ThRhP [F-43m] was studied in DFT-PBEsol, where its lowest optical phonon at the zone centre (negative if imaginary) equals 112.6 cm⁻¹ and its birefringence (extraordinary less ordinary index) equals 0.000.

W₂RuAg [P4/mmm] was studied in DFT-PBEsol, where its bulk modulus equals 283 GPa.

Ga₆NP₄As [P3m1] (under an applied pressure of 10 GPa) was studied in optPBE-vdW, where its volume equals 18.0 Å³ per atom.

Ru2NiAl [Fm-3m] (-0.5% biaxial strain in the (001) plane) was studied in revTPSS, where its calculated band gap equals 0.00 eV.

Within TASK, BaPd2S4 [P21/m] (+1.6% biaxial strain in the (001) plane) is found to have a calculated smallest direct gap of 1.552 eV.

Within PBEsol+DMFT, Co5Ga3 [Cmmm] is found to have a calculated band gap of 0.00 eV.

V₂NbCo₃ [P4/mmm] was studied in DFT-r2SCAN (remark: doubtful: it relaxed to a cell whose proportions differ from the given one's by over 8%), where its lowest optical phonon at the zone centre (negative if imaginary) equals 126.7 cm⁻¹.

Within HSE06+D3(BJ), 1T-zirconium ditelluride [P3̄m1] (ε_[112̄0] = -2%, uniaxial) is found to have a calculated band gap of 0.00 eV.

Ge2Zn2SeTe3 [P3m1] was studied in r2SCAN+rVV10, where its density equals 4.798 g/cm³, its mean distance to the nearest neighbour equals 2.614 Å, its lattice constant a equals 4.075 Å, its lattice constant c equals 17.75 Å and its mean distance from the Ge site to its 3 nearest neighbours equals 2.781 Å.

Cs₂SeS₂ [Cmc2₁] (-3% strain along [001], no Poisson relaxation) was studied in rSCAN, where its calculated smallest direct gap equals 1.471 eV.

BaSr₂Ti₃O₉ [P3̄m1] (ε_[112̄0] = +2.4%, uniaxial) was studied in DFT-r2SCAN, where its mean transverse strain equals -0.522 %.

Within DFT-PBEsol, Ag2ScAlSTe3 [P1] is found to have a mean electron effective mass of 0.72 electron masses.

Sr₃HfMn₂O₉ [P3̄m1] was studied in PBEsol+SOC, where its net magnetic moment equals 0.00 μB per atom.

Within DFT-r2SCAN, CaLa2TiO6 [R-3] (on the lattice of CaLa2ZrO6) is found to have an onset of strong absorption (10 per μm) of 3.844 eV, a reflectance at 589 nm of 14.89 %, a refractive index at 589 nm of 2.256, an extinction coefficient at 589 nm of 0.000, a refractive index at 193 nm of 2.250 and an extinction coefficient at 193 nm of 1.012.

Within DFT-r2SCAN, Ti₂Mo₅Co [Pmmm] (ε_[100] = +2%, uniaxial) is found to have a net magnetic moment of 0.15 μB per atom.

A15 Ti3Ir [Pm-3n] (+2% uniaxial strain along [001]) was studied in HSEsol, where its density of states within about 0.2 eV of the Fermi level equals 0.759 states/eV per atom, its energy relative to the unstrained cell equals -0.978 meV/atom and its uniaxial stress, positive in tension equals -0.139 GPa.

ZnHfO3 [R3c] was studied in DFT-HSE06, where its volume equals 11.5 Å³ per atom.

Within HSE06+D3(BJ), BNH2 [P43212] (at 1.5 GPa) is found to have a volume of 8.3 Å³ per atom. Measurements on BNH2 (P43212) at ambient pressure find a volume of 10.14 Å³/atom (diffraction).

Within DFT-r2SCAN, γ-molybdenum monocarbide [P6̄m2] (biaxially strained by -0.75% in the (0001) plane) is found to have a volume of 10.2 Å³ per atom.

CsCuBr3 [I4/mmm] (+0.8% uniaxial strain along [001]) was studied in DFT-HSE06, where its calculated band gap equals 0.73 eV. As measured, unstrained CsCuBr3 (orthorhombic, face-sharing octahedral dimers, C2221) has a band gap of 1.8 eV (powder, 300 K, diffuse reflectance UV-Vis).

Within r2SCAN+D3(BJ), C₁₂H₈AgN₅O₃ [C2] (under an applied pressure of 3 GPa) is found to have a volume of 9.3 Å³ per atom. Measurements on C12H8AgN5O3 (C2) at ambient pressure find a volume of 11.46 Å³/atom (293 K, diffraction).

Within DFT-r2SCAN, HfTaAg [P4/nmm] is found to have a lattice constant a of 3.412 Å, a lattice constant c of 9.697 Å, a density of 13.74 g/cm³ and a mean distance to the nearest neighbour of 2.865 Å.

Within PBE0, Ba3Mg2Cu2Bi4 [P-3m1] is found to have a calculated band gap of 1.07 eV.

B2 uranium arsenide was studied in DFT-HSE06, where its net magnetic moment equals 1.48 μB per atom.